First-principles data

With DFT-HSE06, we obtain for BaCdSn2Se6 (P1) a calculated minimum vertical gap between the valence and conduction bands of 2.03 eV.
Calculations on Ni7In2Si8O26 (P1) with DFT-r2SCAN yield a calculated minimum vertical gap between the valence and conduction bands of 2.47 eV.
With r²SCAN+rVV10, we obtain for iron(III) tellurate (P2_1) a calculated minimum vertical gap between the valence and conduction bands of 1.40 eV.
Calculations on W2TeSeI2 (Imm2) with DFT-r2SCAN yield a calculated minimum vertical gap between the valence and conduction bands of 1.15 eV.
Calculations on CaMn2N2 (calcium manganese nitride) (P-3m1) with DFT-r2SCAN yield a calculated minimum vertical gap between the valence and conduction bands of 0.50 eV.
Calculations on orthorhombic sodium azanide with DFT-HSE06 yield a calculated minimum vertical gap between the valence and conduction bands of 3.32 eV.
Calculations on rhombohedral caesium germanium bromide with DFT-HSE06 yield a calculated minimum vertical gap between the valence and conduction bands of 1.53 eV.
With r²SCAN+U, we obtain for NiFeOF3 (P-421m) a calculated minimum vertical gap between the valence and conduction bands of 2.50 eV.
Calculations on PtSeS (P3m1) with DFT-HSE06 yield a calculated minimum vertical gap between the valence and conduction bands of 1.17 eV and a calculated band gap including spin-orbit coupling of 0.59 eV.
Calculations on ZnAlSbTe (Pmm2) with HSEsol yield a calculated minimum vertical gap between the valence and conduction bands of 1.50 eV, a ρ_calc of 4.99 g/cm3 and an energy relative to competing phases of 49 meV atom⁻¹.
With DFT-HSE06, we obtain for Ba2Pd3O4Cl2 (I4/mmm) a calculated minimum vertical gap between the valence and conduction bands of 0.30 eV and a ρ_calc of 5.24 g/cm3.
With DFT-HSE06, we obtain for Mg2SnS4 (magnesium tin sulfide) (I-4) a calculated minimum vertical gap between the valence and conduction bands of 3.20 eV. In experiments on Mg2SnS4 (orthorhombic, Pnma), the band gap is 2.05 eV (approximate).
With DFT-HSE06, we obtain for lithium orthogermanate (P-1) a calculated minimum vertical gap between the valence and conduction bands of 6.00 eV.
Calculations on TlV3O8 (P21/m) with DFT-r2SCAN yield a calculated minimum vertical gap between the valence and conduction bands of 1.98 eV.
With DFT-HSE06, we obtain for Rb3AgAu2Bi2 intermetallic (C2/m) a calculated minimum vertical gap between the valence and conduction bands of 1.47 eV.
Calculations on Se10I2 (C2) with r²SCAN+rVV10 yield a calculated minimum vertical gap between the valence and conduction bands of 1.05 eV.
Calculations on Cs2KFe2S4 (C2/m) with DFT-r2SCAN yield a calculated minimum vertical gap between the valence and conduction bands of 1.49 eV.
Calculations on Bi2MnFeO6 (bismuth manganese iron oxide) (Pm) with r²SCAN+U+rVV10 yield a calculated minimum vertical gap between the valence and conduction bands of 1.29 eV.
Calculations on LiAlP2S6 (P312) with r²SCAN+rVV10 yield a calculated minimum vertical gap between the valence and conduction bands of 2.56 eV.
Calculations on TlBC4N4 (I41/a) with DFT-r2SCAN yield a calculated minimum vertical gap between the valence and conduction bands of 5.46 eV.
Calculations on aluminium iodate (P6_3) with DFT-HSE06 yield a calculated minimum vertical gap between the valence and conduction bands of 4.97 eV and a calculated band gap including spin-orbit coupling of 4.79 eV.
With DFT-HSE06, we obtain for Cs3Sn2I9 (cesium tin iodide) (P3m1) a calculated minimum vertical gap between the valence and conduction bands of 0.40 eV.
With DFT-HSE06, we obtain for CaBiO2I (Amm2) a calculated minimum vertical gap between the valence and conduction bands of 3.16 eV.
Calculations on AgGaAl2O5 (silver gallium aluminum oxide) (P3m1) with DFT-HSE06 yield a calculated minimum vertical gap between the valence and conduction bands of 4.41 eV, a ρ_calc of 5.55 g/cm3 and an energy relative to competing phases of 55 meV atom⁻¹.
Calculations on cubic potassium antimony hexafluoride with DFT-HSE06 yield a calculated minimum vertical gap between the valence and conduction bands of 7.86 eV.
Calculations on BaMgO2 (P3121) with DFT-HSE06 yield a calculated minimum vertical gap between the valence and conduction bands of 4.87 eV.
With DFT-HSE06, we obtain for tin hexathiohypodiphosphate (C2/m) a calculated minimum vertical gap between the valence and conduction bands of 3.07 eV.
With r²SCAN+U, we obtain for Ni2PdO3 (nickel palladium oxide) (P-3m1) a calculated minimum vertical gap between the valence and conduction bands of 1.36 eV.
With DFT-HSE06, we obtain for MnCN2 (R-3m) a calculated minimum vertical gap between the valence and conduction bands of 3.83 eV.
Calculations on LaGaO3 (Imma) with DFT-HSE06 yield a calculated minimum vertical gap between the valence and conduction bands of 5.31 eV. Experiment gives LaGaO3 (Pnma) a band gap of 4.4 eV.
With DFT-HSE06, we obtain for BaPbTi2O6 (barium lead titanium oxide) (R3m) a calculated minimum vertical gap between the valence and conduction bands of 3.98 eV.
With DFT-HSE06, we obtain for Ca2Zn2SnN4 (calcium zinc tin nitride) (R-3m) a calculated minimum vertical gap between the valence and conduction bands of 1.98 eV.